## HfZr2NbO8 (Pmm2), under uniaxial strain of -1.5% in the [100] direction
GGA-PBE results
remark: doubtful
density of states N(E) averaged over approximately E_F ± 0.4 eV: 0.259 states/eV per atom

## hexagonal close-packed Ir
GGA-PBEsol results
remark: without LO-TO splitting
highest Γ-point phonon frequency: 206 cm^-1

## CrVO3 (R3c)
GGA-PBE results
lattice constant a: 4.921 Å
c-axis lattice parameter: 14.00 Å
calculated density: 5.122 g cm⁻³
mean nearest-neighbour (NN) spacing: 1.965 Å
min. Cr–1NN distance: 1.975 Å
distance from chromium to the furthest atom in its first coordination sphere: 2.036 Å

## SiC (Pm)
AM05 results
atomic volume: 10.1 Å3/atom
experiment: SiC (R3m): volume = 10.36 Å³/atom (diffraction)

## InGa2AsSb2 (I-4m2), under uniaxial strain of +0.5% in the [100] direction
DFT-LDA results
atomic volume: 27.8 Å3/atom

## BiSi3 (Im-3m), biaxially strained by +1% in the (001) plane
GGA-PBEsol results
atomic volume: 20.8 Å3/atom

## LaFeS3 (Pm-3m)
SevenNet-l3i5 (machine-learned potential) results
remark: without LO-TO splitting
highest Γ-point phonon frequency: 273 cm^-1

## BaSrBi6 (P4/mmm)
GGA-PBE results
bulk modulus: 41 GPa

## Cs2PbCdBr6 (Pmm2)
DFT-LDA results
computed E_g^dir: 1.802 eV

## TaNbCN (Pmm2), +1.2% biaxial strain in the (010) plane
PET-OMat-S (machine-learned potential) results
atomic volume: 11.5 Å3/atom

## Si3As4 (P31c), biaxially strained by -3.6% in the (0001) plane
GGA-PBEsol results
lowest zone-center optical phonon frequency (negative if imaginary): 42.35 cm^-1

## Ni3Ga (Fm-3m)
PET-OMat-S (machine-learned potential) results
remark: doubtful: the cell is unstable against strain in DFT
C11: 161.5 GPa
C12: 189.4 GPa
C44: 127.0 GPa

## NaAgLi2H8N4 (C2), under uniaxial strain of +1.2% in the [001] direction
HSE06@PBE results
computed E_g: 3.49 eV

## Heusler LiAg2Sn (Fm-3m)
GGA-PBEsol results
density of states N(E) averaged over approximately E_F ± 0.2 eV: 0.228 states/eV per atom
mean magnitude of the group velocity on the Fermi surface: 12.16 10⁵ m/s
G_Hill: 21.17 GPa
isotropic Young's modulus in the Voigt–Reuss–Hill (VRH) scheme: 58.04 GPa
C11: 82.34 GPa
C12: 71.28 GPa

## MnSiN2 (Pna21), biaxially strained by -1% in the (010) plane
r²SCAN results
hole effective mass (harmonic mean over directions): 1.306 m₀
largest on-site spin moment: 4.257 Bohr magnetons
E_strain: 2.317 meV atom⁻¹
half-trace of the in-plane stress tensor (compression negative): -3.372 GPa

## NiAsS3 (C2/m)
rev-vdW-DF2 results
calculated density: 4.179 g cm⁻³
mean nearest-neighbour (NN) spacing: 2.294 Å
lattice constant a: 6.419 Å
b lattice parameter: 10.21 Å
c-axis lattice parameter: 5.950 Å
angle between the a and c axes of the conventional cell: 110.4 °

## IrCoAl2 (P4/mmm), uniaxial [100] strain of +2.4%, laterally clamped
GGA-PBEsol results
density of states N(E) averaged over approximately E_F ± 0.2 eV: 0.309 states/eV per atom
mean magnitude of the group velocity on the Fermi surface: 4.098 10⁵ m/s
spin polarization around the Fermi energy: 16.16 %
largest on-site spin moment: 0.286 Bohr magnetons
E_strain: 7.516 meV atom⁻¹
uniaxial tensile stress (negative in compression): 7.944 GPa

## Ge2SbAlTe5 (P3m1)
DFT-LDA results
remark: doubtful: it includes the strain energy of another functional's geometry
E_f: -0.11 eV atom⁻¹

## argutite (GeO2), [110]–[001] shear strain: +3.38%
GW (G0W0@PBE) results
computed E_g: 3.63 eV
experiment: unstrained GeO2 (rutile, P42/mnm): band gap = 4.68 eV (10 K, optical absorption)

## tetragonal BaTiO3 (P4mm), -0.5% biaxial strain in the (001) plane
PBEsol+U results
E_strain: 0.701 meV atom⁻¹
half-trace of the in-plane stress tensor (compression negative): -1.559 GPa

## CoNiB (Fmmm), at 16 GPa
MACE-MPA-0 (machine-learned potential) results
atomic volume: 8.2 Å3/atom

## ZnSiN2 (P3m1)
MACE-MPA-0 (machine-learned potential) results
E_f: -0.54 eV atom⁻¹

## ScBi2GaO6 (R-3)
GGA-PBEsol results
lowest zone-center optical phonon frequency (negative if imaginary): 99.55 cm^-1
mean clamped-ion dielectric constant: 6.372
zero-frequency electronic refractive index (directional average): 2.524
optical anisotropy Δn (n_e − n_o): -0.206

## WPt2 (Immm)
r²SCAN results
lowest zone-center optical phonon frequency (negative if imaginary): 109.7 cm^-1